First-principles data

In experiments on unstrained BiCrO3 (monoclinic distorted perovskite, C2/c), the ordered moment is 2.55 μB (powder, for Cr, neutron diffraction). With PBE0, we obtain for BiCrO₃ (bismuth chromite) (R32, #155) (-3% [0001] uniaxial strain) a maximum local spin moment of 2.462 μB.
Calculations on ZnSiO3 (R32) (-1% biaxial strain in the (0001) plane) with PBEsol yield a (0001) out-of-plane strain of 0.572 %.
With PET-OMat-S (machine-learned potential), we obtain for CGe₂Si₇ (R3m, #160) a lowest optical phonon frequency at Γ (imaginary shown as negative) of 65.71 cm-1.
With PBEsol, we obtain for WMo2N3 (P63/mmc) (at 2.5 GPa) a DOS near E_F (about ±0.4 eV) of 0.447 states/eV per atom.
Calculations on SnSi₂CGe₂ (Imm2, #44) (-2.4% biaxial strain parallel to (010)) with PET-OMAD-S (machine-learned potential) yield an energy difference ΔE with respect to the unstrained lattice of 13.15 meV per atom and an average in-plane stress (σ_xx + σ_yy)/2 (tensile > 0) of -4.726 GPa.
Calculations on a sheet of GeSc2SeTe3 (+0.5% biaxial strain in its plane) with rev-vdW-DF2 (remark: doubtful) yield an electron affinity of 4.9 eV.
Calculations on Ta₃NbN₄O₄ (Cm, #8) with MACE-MPA-0 (machine-learned potential) yield an incompressibility of 193 GPa.
In experiments on Ge2Sb2Te5 (phase not stated), the density is 6.15 g/cm³ (approximate). With r²SCAN, we obtain for Ge₂Sb₂Te₅ (GST) (Cm, #8) a unit-cell edge length a of 13.59 Å, a unit cell dimension b of 6.083 Å, a cell parameter along the c axis of 9.586 Å, a volumetric mass density of 5.954 g cm⁻³, an average nearest-neighbour interatomic distance of 2.817 Å and an angle β between the conventional lattice vectors a and c of 133.7 °.
Experimentally, CrTe2 (P-3m1) has a saturation moment per atom of 0.7 μB (magnetisation). Calculations on 1T-CrTe2 (P-3m1) with LDA yield a magnetic moment of 0.8 μ_B/atom.
With rev-vdW-DF2, we obtain for Mo₂S₂SeTe (P3m1, #156) (-3% biaxial strain parallel to (0001)) a unit-cell edge length a of 3.195 Å, a cell parameter along the c axis of 13.19 Å, a volumetric mass density of 6.588 g cm⁻³, an average nearest-neighbour interatomic distance of 2.475 Å, a minimum first-shell distance around Se of 2.524 Å and a maximum first-shell Se–neighbour separation r_max of 2.524 Å.
With r2SCAN0, we obtain for Zn2TiSnO6 (R3) (+1.5% uniaxial strain along [0001]) a computed E_g (direct) of 5.683 eV.
With r2SCAN+SOC, we obtain for BeCdHgSe3 (P3m1) an effective mass of electrons of 0.08 m_e.
When V2O3 (corundum, R-3c) at ambient pressure is measured, a = 4.952, c = 14.003 Å (single crystal, metallic phase) and the density is 4.87 g/cm³ (given as specific gravity). Calculations on corundum vanadium sesquioxide (pressurized to 15 GPa) with PBEsol yield a unit-cell edge length a of 4.670 Å, a cell parameter along the c axis of 14.10 Å, a volumetric mass density of 5.608 g cm⁻³, an average nearest-neighbour interatomic distance of 1.911 Å and an average of the 6 shortest interatomic distances from the V site of 1.948 Å.
With SevenNet-0 (machine-learned potential), we obtain for Pb₂HfNbO₆ (Fm3̄m, #225) an average volume per atom of 14 A^3/atom.
Calculations on La2LuAlO6 (C2/m) (+0.8% uniaxial strain along [001]) with MACE-MPA-0+D3(BJ) (machine-learned potential) yield an average volume per atom of 13 A^3/atom.
Calculations on K₆Si₂O₇ (P2₁/c, #14) with r²SCAN (remark: doubtful) yield a harmonic average of the effective mass of holes over crystal directions of 7.705 m_e.